Calculated properties

GGA-PBE predicts that Mg4GeSiO8 in No. 12 has a static dielectric constant κ of 10.7.

GGA-PBE predicts that NbTiBa2O6 in No. 123 (+2% biaxial strain in the (001) plane, other dimensions held) has a N(E) within ~0.2 eV of EF of 0.232 states/eV per atom, an E_strained − E_unstrained of 12.23 meV atom⁻¹ and an average in-plane normal stress (+ tensile, − compressive) of 7.079 GPa.

GGA-PBEsol predicts that BiRuO3 in No. 221 has a total magnetic moment per atom of 0.17 μB/atom.

GGA-PBEsol gives InMnNi2 in No. 225 a N(E) within ~0.2 eV of EF of 0.664 states/eV per atom, a mean carrier speed at the Fermi energy of 4.703 10⁵ m/s, a spin polarization ratio near the Fermi energy of -33.10 %, a largest single-site spin moment (m_max) of 3.472 Bohr magnetons, a direction-averaged Drude plasma frequency of 6.082 eV and an orientation-averaged ρλ product of 7.812 10⁻¹⁶ Ω m². Experimentally, it has an ordered moment of 3.7 μB (for Mn, 15 K, XMCD).

GGA-PBEsol gives Nb3V2N5 in Amm2 (+2% biaxial strain in the (100) plane) an a-axis lattice constant of 2.755 Å, a unit-cell parameter b of 14.56 Å, a unit cell dimension c of 5.038 Å, a theoretical density of 7.408 g cm⁻³, an avg. NN distance rNN of 2.152 Å and a shortest Nb–X distance (X in the first shell) of 2.194 Å.

HSE06@PBE gives WBi2O6 in No. 41 (+1.6% uniaxial strain along [001], other dimensions held) a computed smallest direct gap of 3.555 eV.

LDA predicts that Re2S2SeTe in No. 156 has a V/N of 18.8 Å³/atom.

GGA-PBEsol gives In2GaAlO6 in R3 an a-axis lattice constant of 5.205 Å, a unit cell dimension c of 13.58 Å, a theoretical density of 6.601 g cm⁻³ and an avg. NN distance rNN of 1.956 Å.

HSE06@PBE predicts that Nb2LiNaO6 in No. 146 (+2% biaxial strain in the (11-20) plane) has a computed smallest direct gap of 4.963 eV.

AM05 gives ordered Mg0.5Zn0.5O in No. 6 a computed smallest direct gap of 1.789 eV. As measured, Mg0.5Zn0.5O (alloy, P63mc) has a band gap of 4.5 eV (film).

CHGNet 0.3.0 (machine-learned potential) gives TaAu in No. 123 (on the lattice of AuCu) (remark: without LO-TO splitting) an ω_max(Γ) of 215 cm^-1.

PET-MAD-S 1.6 (machine-learned potential) gives SnHg3Se2Te2 in No. 47 a bulk elastic modulus of 53 GPa.